Computed values

Task: estimate the optPBE-vdW result for MnAg2 in C2/m.
Answer: magnetization M 0.00 μB/atom

Task: estimate the PET-OMat-S (machine-learned potential) result for Ge4Sn4S2Te5Se in P2/m.
Answer: lowest ω_opt(Γ) (< 0 if imaginary) -104.8 cm⁻¹

Task: estimate the PBEsol result for Sc2NiB4 in Ibam (on the lattice of Sc2NiC4).
Answer: calculated Eg 0.00 eV

Q: What does LDA give for B2 AgSc?
A: The density of states within about 0.2 eV of the Fermi energy is 0.874 states/eV per atom and the mean carrier speed at the Fermi energy is 4.304 10⁵ m/s.

Q: What does PBEsol give for KCd2InS4 in I-42m?
A: The ρ is 3.920 g cm⁻³, the avg. NN distance rNN is 2.545 Å, the length of lattice vector a is 6.473 Å, the c-axis lattice parameter is 10.25 Å and the mean K-site bond distance (CN = 4) is 2.977 Å.

Task: estimate the PBEsol result for NbIr in P4/mmm.
Answer: power reflection coefficient at 589 nm 55.63 %, extinction coefficient k at 589 nm 3.271, RI at 193 nm 1.175 and extinction coefficient k at 193 nm 2.608

Task: estimate the TPSS result for CaBiSeS in R3m.
Answer: density of states within about 0.2 eV of the Fermi energy 0.564 states/eV per atom and mean carrier speed at the Fermi energy 4.055 10⁵ m/s

Q: What does r2SCAN give for Hf8NiPd in P4/mmm (+1% uniaxial strain along [110])?
A: The mean atomic volume is 20.1 Å3/atom.

Task: estimate the HSE06 result for HfTiCoSi2 in I-4m2.
Answer: magnetization M 0.43 μB/atom

Q: What does PBEsol give for TaBi2 in Pnma?
A: The density of states within about 0.4 eV of the Fermi energy is 0.709 states/eV per atom.

Q: What does GW (G₀W₀@r2SCAN) give for W2Mo2SeTe7 in P3m1?
A: The calculated Eg is 0.84 eV.

Task: estimate the r2SCAN-L result for hcp Cu.
Answer: density of states within about 0.2 eV of the Fermi energy 0.327 states/eV per atom and mean carrier speed at the Fermi energy 9.996 10⁵ m/s

Task: estimate the r2SCAN result for Rb3KIn4Sb4H4 in R3m.
Answer: average electron effective mass 0.09 m0

Task: estimate the SevenNet-l3i5 (machine-learned potential) result for Y2CrPt3Si4 in P-4m2.
Answer: E_form -0.96 eV atom⁻¹

Q: What does r2SCAN give for KLaHf2O6 in P4/mmm (cell parameters taken from KLaTi2O6)?
A: The Voigt–Reuss–Hill shear modulus is 118.0 GPa, the VRH-averaged elastic modulus E is 314.8 GPa, the C11 is 555.9 GPa, the C12 is 152.0 GPa and the C13 is 196.1 GPa.

Task: estimate the r2SCAN result for Ti3C2N in Immm (under 3 GPa pressure).
Answer: mean atomic volume 9.8 Å3/atom

Q: What does revTPSS give for monoclinic Ni3Se4?
A: The density of states within about 0.2 eV of the Fermi energy is 0.572 states/eV per atom.

Task: estimate the PET-OMat-S (machine-learned potential) result for Sr2CoN2O8 in C2/m (under 4 GPa pressure).
Answer: mean atomic volume 12.7 Å3/atom

Task: estimate the r2SCAN result for Y6IrTeSe in P-62c.
Answer: density of states within about 0.4 eV of the Fermi energy 0.920 states/eV per atom

Q: What does PBEsol give for Cd3WN4 in I-42m (remark: doubtful)?
A: The reciprocal of the direction-averaged inverse hole effective mass is 0.847 m0.

Q: What does PET-OMat-S (machine-learned potential) give for HfRh6Sn in P4/mmm?
A: The lowest ω_opt(Γ) (< 0 if imaginary) is 100.7 cm⁻¹.

Q: What does TPSSh give for MgPb3S4 in C2/m (ε_biax = -1% in the (001) plane)?
A: The calculated direct gap Eg,dir is 1.843 eV.

Task: estimate the PBEsol result for CoCu3 in Pm-3m (tetrahedral spin order).
Answer: magnetization M 0.00 μB/atom

Q: What does PBEsol+DMFT give for ZrCrSi4C6 in Pmm2?
A: The largest lasting magnetic moment of any d shell in the paramagnetic regime is 0.822 μ_B, the largest instantaneous d-electron local moment is 2.053 μ_B and the QP mass enhancement is 1.745.

Task: estimate the SCAN result for PbSe in Pm-3m (at 6 GPa).
Answer: density of states within about 0.2 eV of the Fermi energy 0.380 states/eV per atom and mean carrier speed at the Fermi energy 5.848 10⁵ m/s

Task: estimate the HSE06+D3(BJ) result for AgO2F in C2221 (remark: doubtful).
Answer: calculated Eg 0.30 eV

Task: estimate the r2SCAN+D3(BJ) result for C18H12N2Se2 in C2.
Answer: calculated Eg 2.98 eV

Q: What does r2SCAN give for Sc2TiBiO6 in R3?
A: The reciprocal of the direction-averaged inverse hole effective mass is 3.904 m0 and the largest local spin magnetic moment μ_spin is 0.364 μ_B.

In the lab, unstrained Na2CrO4 (Cmcm) shows a refractive index of 1.765 (powder, at 589 nm, least principal value, grain immersion in white light).
Q: What does r2SCAN give for Na2CrO4 in R-3 (ε_biax = -1% in the (0001) plane)?
A: The lowest ω_opt(Γ) (< 0 if imaginary) is 52.99 cm⁻¹, the ⟨ε∞⟩ is 2.575, the long-wavelength index of refraction (isotropic average) is 1.605 and the birefringence (ne − no) is 0.004.

Task: estimate the PBEsol result for PbNi2F6 in P-31m.
Answer: reciprocal of the direction-averaged inverse hole effective mass 2.301 m0 and largest local spin magnetic moment μ_spin 1.660 μ_B

Task: estimate the vdW-DF-cx result for YHfTaO6 in P-31c.
Answer: E_form -3.59 eV atom⁻¹

Q: What does HSE06+D3(BJ) give for C10Cl4N4S4 in P21/c (remark: doubtful: it includes the strain energy of another functional's geometry)?
A: The E_form is 0.09 eV atom⁻¹.